DFT results

As measured, TiTe2 (1T-CdI2 type, P-3m1) has a work function of 5.5 eV ((001) face, very-low-energy electron diffraction). When a sheet of TiTe2 [P63mc] (3 layers) is calculated with r2SCAN+D3(BJ), the work function is 4.97 eV. We ran HSEsol on neutral antisite Pd on the Bi sublattice (Pd_Bi) (4-fold site) in Sr2Pd4GeBi3 [P-4m2, no. 115] (30-atom cell) and found that its density of states within about 0.4 eV of the Fermi level is 0.416 states/eV per atom. When a (11-20)-oriented surface of Sr3Ni3Ga4 [R3m, no. 160] (5.1 Å film) is calculated with GGA-PBEsol, the calculated band gap is 0.00 eV. We ran GGA-PBEsol on L12 PtNi3 and found that its orbital moment of the most magnetic element is 0.024 μB. We ran HSE on Na2GeHfSe4 [P2/m] and found that its calculated widest gap near the Fermi level is 0.908 eV and its calculated gap between filled and empty levels is 0.908 eV. We ran HSE on Mg2Ag3In [Cmmm, no. 65] and found that its calculated band gap is 0.00 eV. We ran HSE on an In-for-Al substitution (In_Al) in a sheet of AlAsSiS (1 in 12) (remark: doubtful) and found that its electron affinity is 3.73 eV. We ran HSE06+D3(BJ) on Bi substituting for Se (site 2 of 6) in In3AlSe6 [Cm] (1 in 18) (remark: doubtful: it includes the strain energy of another functional's geometry) and found that its substitution energy is 1.84 eV. We ran PET-MAD-S 1.6 (machine-learned potential) on an I-for-At substitution (I_At) in PbAt2 [C2/m, no. 12] (1 in 24) (remark: doubtful: it includes the strain energy of another functional's geometry) and found that its substitution energy is -0.19 eV. We ran r²SCAN on a (110)-oriented surface of Ni3CuAl2 [P4/mmm, no. 123] (8.2 Å film) and found that its density of states within about 0.2 eV of the Fermi level is 0.497 states/eV per atom. We ran r²SCAN on TaCuGa2 [P4/mmm] and found that its density of states within about 0.4 eV of the Fermi level is 0.207 states/eV per atom. We ran GGA-PBEsol on a Cl-for-Te substitution (Cl_Te) in Hf5Te4 [I4/m, no. 87] (1 in 12) and found that its density of states within about 0.4 eV of the Fermi level is 0.526 states/eV per atom. When a (100)-oriented surface of MnAu2Ag6 [C2/m, no. 12] (11.7 Å film) is calculated with r2SCAN+rVV10, the work function is 4.18 eV. We ran optB88-vdW on neutral antisite S on the Nb sublattice (S_Nb) in Nb2Pt3S8Se2 [P-3m1, no. 164] (45-atom cell, from the pure elements) (remark: doubtful: it includes the strain energy of another functional's geometry) and found that its formation energy is 3.92 eV. We ran r²SCAN on the (100) surface of Pd3InSn2 [Cmcm] (12.2 Å film) and found that its mean distance to the nearest neighbour is 2.693 Å, its distance between the film's outermost nuclei is 10.19 Å and its shortest distance between two atoms is 2.669 Å. When a (100)-oriented surface of ordered Mg0.4Cd0.6Te [Imm2, no. 44] (9.2 Å film) is calculated with TM (remark: doubtful: it includes the strain energy of another functional's geometry), the surface energy is 0.33 J/m2.